1T-silicon ditelluride (with the lattice vectors of AsTe2) was studied in GGA-PBEsol, where its ρλ figure of merit for c-axis transport equals 8.250 10⁻¹⁶ Ω m².
aluminium arsenate (space group Cmmm) was studied in r²SCAN, where its electron effective mass equals 0.33 m₀.
Within PBEsol+SOC, Ga1 Zr3 (space group Pm-3m) (with the lattice vectors of Zr3Sn) is found to have a calculated band-gap energy of 0.0 eV.
Co1 W1 (space group Pmma) (-0.75% (001) biaxial strain) was studied in PET-MAD-S 1.6 (machine-learned potential) (remark: without LO-TO splitting), where its highest-frequency Γ mode without LO–TO splitting equals 270 1/cm.
Within HISS, FeAl2 (space group Fmmm) is found to have a mean density of states in a window of roughly ±0.4 eV centred on E_F of 0.189 states/eV per atom and a maximum local spin moment of 2.646 μ_B.
Cu1 I5 Na4 (space group Immm) was studied in PET-OMat-S (machine-learned potential), where its heat of formation equals -1.1 eV/atom.
Ti2MnRu (space group Fm-3m) was studied in revTPSS, where its magnetic moment equals 0.1 Bohr magnetons per atom.
Within r²SCAN, Fe2 Mn2 Ni1 Pd1 (space group P2/m) is found to have a magnetic moment of 2.4 Bohr magnetons per atom.
N1 Zr2 (space group I41/amd) was studied in mBEEF, where its average volume per atom equals 16 Å^3/atom.
Within optB88-vdW, w-BN (space group P63mc) is found to have a lowest q = 0 optical phonon frequency ν_opt (minus sign if imaginary) of 471.8 1/cm.
Al7 As3 P2 Sb2 (space group R3m) (+1.5% (10-10) biaxial strain) was studied in PET-MAD-S 1.6 (machine-learned potential) (remark: without LO-TO splitting), where its highest-frequency Γ mode without LO–TO splitting equals 423 1/cm.
Au1 Cl3 Cs1 K3 (space group Pm-3m) was studied in MACE-MPA-0 (machine-learned potential), where its modulus of rigidity (Hill average) equals 6.40 GPa, its Hill Young's modulus E_H equals 17.04 GPa, its C11 equals 34.01 GPa, its C12 equals 8.22 GPa, its C44 equals 3.84 GPa and its ω_max(Γ) of the simulation cell equals 155.2 1/cm.
Ta3AlC2 MAX phase was studied in r²SCAN, where its average volume per atom equals 13 Å^3/atom. As measured, it has a volume of 13.32 Å³/atom (293 K, diffraction).
Mo3 Ta1 Ti2 (space group Pm) was studied in HSE, where its calculated band-gap energy equals 0.0 eV.
Within GGA-PBEsol, Br1 Cl3 Ge1 Na2 (space group Amm2) is found to have an electron effective mass of 0.59 m₀.
Within r²SCAN+SOC, Cl4 Cs1 K2 Tl1 (space group P2/m) (+2.4% (001) biaxial strain) is found to have an average volume per atom of 35 Å^3/atom.
Within SCAN, ordered Cd3BeSe2.5Te1.5 (space group P3m1) is found to have a calculated band-gap energy of 0.4 eV.
Ba1 Cd1 Ga1 Pd1 (space group R3m) (with the lattice vectors of BaPdInGa) was studied in GGA-PBEsol, where its lowest q = 0 optical phonon frequency ν_opt (minus sign if imaginary) equals 60.61 1/cm.
Dy1 Ir1 Si3 (space group I4mm) (uniaxial strain ∥ [100]: +1%) was studied in r²SCAN (remark: doubtful: the cells may be in different spin or electronic states, so their differences needn't come from the stated change), where its mean density of states in a window of roughly ±0.2 eV centred on E_F equals 0.777 states/eV per atom, its electron spin polarization in an energy window around E_F equals -68.77 %, its maximum local spin moment equals 4.568 μ_B, its E_strained − E_unstrained equals -6.820 meV/atom and its uniaxial stress σ (positive in tension) equals 1.550 GPa. Measurements on unstrained Dy1 Ir1 Si3 (I4mm) find an ordered moment of 8.7 μB (for Dy, average moment, incommensurate modulated structure, 161Dy Mossbauer).
Within r²SCAN+D4, Ag3Tl2BiO6 (space group C2/m) is found to have an electron effective mass of 1.13 m₀.
Within vdW-DF, Ca4 Li2 N1 P1 Se2 (space group I4/mmm) (remark: doubtful: the cell and its end members may not have kept one structure) is found to have a formation energy referenced to the P4/mmm phases of LiCa2NSe and LiCa2PSe of -18.16 meV/atom.
K2 Sc1 Te4 Y1 (space group P2/m) was studied in RS-DDH, where its calculated band-gap energy equals 1.9 eV.
Within GGA-PBEsol, ordered Si0.75Ge0.25O2 (space group P1) is found to have a heat of formation of -2.5 eV/atom.
Within vdW-DF-C09, ordered Rb0.5K0.5AgSe (space group P4mm) is found to have an electron effective mass of 0.13 m₀.